DFT results

| formula | space group | case | functional | remark | result | expt. |
|---|---|---|---|---|---|---|
| MgCu2SiS2Se2 | Fmm2 | - | PET-OMAD-S (machine-learned potential) | - | K0 72 GPa | - |
| CaTl2Br4 | C2/m | - | GGA-PBEsol | - | ρ_calc 5.485 g cm⁻³; average distance from each atom to its closest neighbor 2.969 Å; lattice parameter a 13.95 Å; b-axis length 4.208 Å; unit-cell edge length c 9.033 Å; conventional-cell β 118.7 degrees | - |
| TiNbO4 | Cmmm | - | mBEEF | - | average DOS within approximately ±0.2 eV of the Fermi level 0.532 states/eV per atom | - |
| CsSrCO3F | P-6m2 | under biaxial strain of +0.75% in the (11-20) plane | GGA-PBEsol | - | E_strain 0.531 meV atom⁻¹; mean in-plane stress (negative in compression) 0.648 GPa | - |
| Mg2BiSbO6 | R-3 | - | r²SCAN+rVV10 | - | formation energy from the elements -2.06 eV atom⁻¹ | - |
| MoMnIrNi | Pmmm | - | r²SCAN+rVV10 | doubtful | average DOS within approximately ±0.2 eV of the Fermi level 0.438 states/eV per atom; ⟨vF⟩ 4.558 10⁵ m/s; spin polarisation in the vicinity of the Fermi level -38.92 %; largest single-site spin moment (m_max) 3.048 μ_B | - |
| InGaAlP3 | P3m1 | - | GGA-PBEsol | without LO-TO splitting | highest phonon wavenumber at q = 0 (without LO–TO splitting) 435 cm⁻¹ | - |
| ZnSe | Fm-3m | under biaxial strain of +2% in the (001) plane | WC | - | average DOS within approximately ±0.2 eV of the Fermi level 0.371 states/eV per atom; ⟨vF⟩ 4.653 10⁵ m/s | - |
| Rb2PbF2Cl2 | I4/mmm | - | HSE06 hybrid DFT | - | calculated lowest direct band-gap energy E_dir 4.500 eV | - |
| epsilon-InSe | P-6m2 | +1.5% uniaxial strain along [11-20] | vdW-DF3-opt2 | doubtful: the gap is so narrow that the bands may be crossed or inverted | calculated lowest direct band-gap energy E_dir 0.028 eV | unstrained InSe (P-6m2): band gap = 1.31 eV (4 K, near-band-edge photoluminescence peak) |
| Fe2CoIr6 | P-31m | under biaxial strain of +4.5% in the (0001) plane | TM | - | average DOS within approximately ±0.2 eV of the Fermi level 0.945 states/eV per atom; spin polarisation in the vicinity of the Fermi level -2.69 %; largest single-site spin moment (m_max) 2.834 μ_B; E_strain 101.2 meV atom⁻¹; mean in-plane stress (negative in compression) 24.27 GPa | - |
| Sn3S4Se2 | P3m1 | - | rVV10 | - | average volume per atom 24.7 Å3/atom | - |
| AuTi2As3 | P-4m2 | - | r2SCAN meta-GGA | - | ρ_calc 8.252 g cm⁻³; average distance from each atom to its closest neighbor 2.645 Å; lattice parameter a 3.646 Å; unit-cell edge length c 7.832 Å; mean Au-site bond distance (CN = 8) 2.722 Å | - |
| YIn2S3 | P-3m1 | constrained to the YSc2S3 lattice | HSE06 hybrid DFT | - | min. optical phonon freq. at Γ (imag. as negative) 100.3 cm⁻¹ | - |
| GaBiTe2 | R-3m | - | PET-OMat-S (machine-learned potential) | - | Voigt–Reuss–Hill shear modulus 19.47 GPa; Young's modulus E in the Hill approximation 47.20 GPa; C11 56.90 GPa; C12 13.06 GPa; C13 18.60 GPa; C33 35.39 GPa | - |
| Nb4AlC2P | P-6m2 | - | HSE06 hybrid DFT | - | calculated band gap Eg 0.00 eV | - |
| tetragonal LaVO4 | I41/amd | uniaxial strain ε = +1% along [001] | GGA-PBEsol | - | lattice parameter a 7.405 Å; unit-cell edge length c 6.558 Å; ρ_calc 4.689 g cm⁻³; average distance from each atom to its closest neighbor 1.838 Å; shortest center-to-vertex distance in the V coordination polyhedron 1.716 Å; largest V–ligand distance in the first coordination shell 1.716 Å | unstrained LaVO4 (I41/amd): a = 7.457, c = 6.548 Å (powder) |
| HfIrSi2 | Pmn21 | - | AM05 | - | average DOS within approximately ±0.2 eV of the Fermi level 0.403 states/eV per atom | - |
| MgCdZnTe3 | R3m | - | GGA-PBEsol | doubtful | static εr 10.4 | - |
| Ru5Ag3 | Amm2 | - | r²SCAN+SOC | - | average DOS within approximately ±0.2 eV of the Fermi level 1.012 states/eV per atom | - |
| TaInSeCl4 | C2 | - | r2SCAN meta-GGA | - | mean In-site bond distance (CN = 10) 3.491 Å | - |
| Li2TlGaTe4 | I-4 | uniaxial strain ε = -1% along [001] | vdW-DF3-opt1 | - | calculated lowest direct band-gap energy E_dir 1.014 eV | - |
| PbNb2O6 | C2/m | under biaxial strain of +3% in the (001) plane | AM05 | without LO-TO splitting | highest phonon wavenumber at q = 0 (without LO–TO splitting) 822 cm⁻¹ | - |
| Pt6Ge2Si | P-62m | - | MACE-MPA-0 (machine-learned potential) | - | Voigt–Reuss–Hill shear modulus 32.66 GPa; Young's modulus E in the Hill approximation 92.94 GPa; C11 262.8 GPa; C12 211.5 GPa; C13 174.8 GPa; C33 207.8 GPa | - |
| ZrNbMn2 | P4/mmm | - | r²SCAN+rVV10 | - | average volume per atom 15.0 Å3/atom | - |
| Zr3MoPt2 | P4/mmm | - | r2SCAN meta-GGA | - | ρλ figure of merit for c-axis transport 14.84 10⁻¹⁶ Ω m² | - |
| Lu2CuO4 | Cmce | - | GGA-PBEsol | without LO-TO splitting | highest phonon wavenumber at q = 0 (without LO–TO splitting) 696 cm⁻¹ | - |
| TaFe2In | Fm-3m | - | GGA-PBEsol | without LO-TO splitting | highest phonon wavenumber at q = 0 (without LO–TO splitting) 267 cm⁻¹ | - |
| Ba2Al4Si3Ge | P-4m2 | - | HSE06 hybrid DFT | - | K0 62 GPa | - |
| VNb2CN2 | I4/mmm | constrained to the TiNb2CN2 lattice | PBEsol+DMFT | - | calculated band gap Eg 0.00 eV | - |
| BaCa | Fd-3m | - | GGA-PBEsol | doubtful: two programs disagree under PBEsol | λep 0.417 | - |
| Hf2AlC | R-3m | - | AM05 | - | average DOS within approximately ±0.2 eV of the Fermi level 0.285 states/eV per atom; ⟨vF⟩ 5.511 10⁵ m/s | - |